Computed values

Within DFT-PBEsol, a Ba1 Sn2 Te3(010) slab (P-1) (14.0 Å thick) is found to have an electron affinity of 4.47 eV.
Within DFT-HSE06, Rh_{Al}⁰ (next to 6 Al, 3 Co, 1 Cu and 1 Rh) in Al6 Co1 Cu2 Rh1 (P3m1) (30-atom host supercell) is found to have a near-Fermi-level density of states (DOS, window half-width ≈ 0.4 eV) of 0.331 states/eV per atom.
Within BEEF-vdW, the (100) surface of Co2Pt2Ni3 (C2/m) (4.0 Å film) (remark: doubtful: it includes the strain energy of another functional's geometry) is found to have a surface energy γ of 2.17 J m⁻².
Ga_{Mn} in F7 K2 Mn2 Rb1 (I4/mmm) (substitution level 1/4) was studied in AM05 (remark: not the ground state), where its total magnetization of the cell equals 14 μ_B and its largest single-site spin moment (m_max) equals 4.553 μ_B.
Cd1 Hg2 S3 (Imm2) was studied in DFT-r2SCAN, where its hole effective mass (harmonic mean over directions) equals 0.124 m_0.
Within r2SCAN+SOC, the (100) surface of LaIrZn (Pnma) (10.6 Å film) (remark: doubtful: it includes the strain energy of another functional's geometry) is found to have a surface energy γ of 1.54 J m⁻².
Pb5 S1 Se5 (C2/m) was studied in DFT-r2SCAN, where its formation enthalpy equals -0.50 eV atom⁻¹.
Al2 Mg1 Zn2 (I4/mmm) was studied in DFT-PBEsol, where its cell volume per atom equals 17.4 Å3/atom.
Sc_{Zn} (site 2 of 3) in 6H-ZnS (P6_3mc) (substitution level 1/18) was studied in DFT-HSE06, where its computed HOMO-LUMO gap equals 0.000 eV and its total magnetization of the cell equals 1 μ_B.
Within DFT (LDA), an As1 Ga1 Hf4 N2(11-20) slab (P-6m2) (8.2 Å thick) is found to have a near-Fermi-level density of states (DOS, window half-width ≈ 0.2 eV) of 0.500 states/eV per atom.
Within SOGGA, Ni1 Se2 (I4_1/amd) (remark: doubtful: it includes the strain energy of another functional's geometry) is found to have a formation enthalpy of -0.26 eV atom⁻¹. When Ni1 Se2 (Pa-3) is measured, the formation enthalpy is -108.9 kJ/mol (298 K, quoted from Gmelin's Handbook of Inorganic Chemistry).
A neutral P interstitial in Y3PS2 (P-3m1) (24-atom cell) was studied in MS-B86bl, where its near-Fermi-level density of states (DOS, window half-width ≈ 0.4 eV) equals 0.253 states/eV per atom.
a Ba1 K1 Sb1(110) slab (F-43m) (11.5 Å thick) was studied in MGGAC, where its valence band maximum below the vacuum level equals 3.23 eV.
Within r2SCAN+SOC, Si_{Ge}⁰ (site 1 of 2) in C3 Ge1 Si3 Sn1 (P3m1) (48-atom host supercell) is found to have a near-Fermi-level density of states (DOS, window half-width ≈ 0.4 eV) of 0.115 states/eV per atom.
Ni_{Pd} in Ge2 La2 Pd1 (C2/m) (substitution level 1/6) was studied in DFT-PBEsol, where its energy of substitution equals 0.72 eV.
Within r2SCAN+SOC, a Ba1 In1 Rh2(10-10) slab (R-3m) (6.7 Å thick) is found to have an electron work function of 3.22 eV.